Simulation summary

Formula & Space group & System & Theory & Remark & Result & experiment \\
\hline
Pt₂NbIn & P4/mmm & - & SCAN+rVV10 & - & formation enthalpy -0.7 eV/atom & - \\
SiBr₃ & R3̄ & - & HSE06+D3 & - & atomic volume 37 Å3/atom & SiBr3 (C2/m): volume = 33.76 Å³/atom (173 K, diffraction) \\
TiSi₂O₆ & C2 & +1.2% [010] uniaxial strain & LDA & doubtful & reciprocal of the direction-averaged inverse hole effective mass 3.143 m_e & - \\
Pt₂HfSSe₅ & P3m1 & - & PET-MAD-S 1.6 (machine-learned potential) & doubtful: it includes the strain energy of another functional's geometry & formation enthalpy -0.8 eV/atom & - \\
SnBi₂PtO₆ & R3 & - & PBEsol & - & calculated E_gap 0.0 eV & - \\
C₂ClNO & P1̄ & pressure: 1.5 GPa & PBEsol+D3 & - & calculated E_gap 3.1 eV & - \\
Co₁₀MoTi & R3̄ & - & EAM (force field) & - & bulk elastic modulus 160 GPa & - \\
AlZn₂LiSe₄ & I4̄ & - & rSCAN & - & electron band mass 0.19 m_e & - \\
ordered LiSn₀.₅Ge₀.₅S₂ & Cm & -1% (100) biaxial strain & PBEsol & - & reciprocal of the direction-averaged inverse hole effective mass 0.709 m_e; total energy per atom referenced to zero strain 1.158 meV/atom; avg. in-plane stress (+ = tension) -0.850 GPa & - \\
ordered Na₀.₅Li₀.₅VS₂ & P3̄m1 & lattice fixed to that of NaLiTa₂S₄ & PBEsol & doubtful: the gap is so narrow that the bands may be inverted & reciprocal of the direction-averaged inverse hole effective mass 1.060 m_e & - \\
GaPd₈Co₂ & C2/m & - & vdW-DF & - & net magnetic moment μ 0.5 μB/atom & - \\
CdTiO3 & Pnma & - & r2SCAN & - & atomic volume 11 Å3/atom & CdTiO3 (Pna21): volume = 11.03 Å³/atom (diffraction) \\
K₃ClBr₂ & P3̄m1 & - & HSE06 & - & elastic stiffness constant C33 22.96 GPa; elastic stiffness constant C44 11.58 GPa; Poisson's ratio (Voigt–Reuss–Hill average) 0.264; longitudinal wave speed c_L in a polycrystal 3.281 km s⁻¹; polycrystalline shear wave velocity 1.857 km s⁻¹; Debye temperature from elastic constants 187.5 K & - \\
Pb₂SnTeO₄Br₂ & Amm2 & under biaxial strain of +2.4% in the (100) plane, other dimensions fixed & r2SCANh & - & calculated E_g^dir 2.507 eV & - \\
CaGeO3 wollastonite & P-1 & +2.4% biaxial strain in the (001) plane & PBEsol & - & total energy per atom referenced to zero strain 7.659 meV/atom; avg. in-plane stress (+ = tension) 3.683 GPa & - \\
Ir₂Mo & P6/mmm & lattice fixed to that of MoNi₂ & r2SCAN & - & mean nearest-neighbor separation 2.404 Å; average of the 11 shortest interatomic distances from the Ir site 2.551 Å & - \\
CdCoRuV & P4mm & - & PBEsol & - & frequency of the lowest Γ-point optical mode (negative values denote imaginary frequencies) 119.9 cm^-1 & - \\
ordered Hg₀.₆Zn₀.₄Se & Cm & +1% [100] uniaxial strain & Stillinger-Weber (force field) & - & total energy per atom referenced to zero strain 0.507 meV/atom; σ_uniaxial (tensile > 0) 0.644 GPa & - \\
ZrPt2SSe5 & P3m1 & - & HSE06+D3(BJ) & doubtful: it includes the strain energy of another functional's geometry & formation enthalpy -0.9 eV/atom & - \\
SiH₄ & I4̄3m & - & rev-vdW-DF2 & - & absorption edge at α = 10 μm⁻¹ 6.682 eV; spectral reflectance at 589 nm 6.267 %; refractive index n (λ = 589 nm) 1.668; extinction coefficient at 589 nm 0.000; refractive index n (λ = 193 nm) 2.584; extinction coefficient at 193 nm 0.000 & - \\
SrGeP₂O₈ & C2/m & -1.2% (001) biaxial strain & r2SCAN & - & absorption edge at α = 10 μm⁻¹ 6.592 eV; spectral reflectance at 589 nm 6.643 %; refractive index n (λ = 589 nm) 1.694; extinction coefficient at 589 nm 0.000; refractive index n (λ = 193 nm) 2.003; extinction coefficient at 193 nm 0.065 & - \\
Zr3ReAl3Si2 & P-62m & +1% uniaxial strain along [0001] & r2SCAN & - & DOS within ~0.2 eV of E_F 0.507 states/eV per atom; total energy per atom referenced to zero strain 0.977 meV/atom; σ_uniaxial (tensile > 0) 1.897 GPa & - \\
ZnPt₂Si₂ & C2/m & - & LDA & - & frequency of the lowest Γ-point optical mode (negative values denote imaginary frequencies) 53.58 cm^-1 & - \\
CuAu & Pm3̄m & under biaxial strain of +2.4% in the (001) plane, other dimensions fixed & HSE06 & - & calculated E_gap 0.0 eV & - \\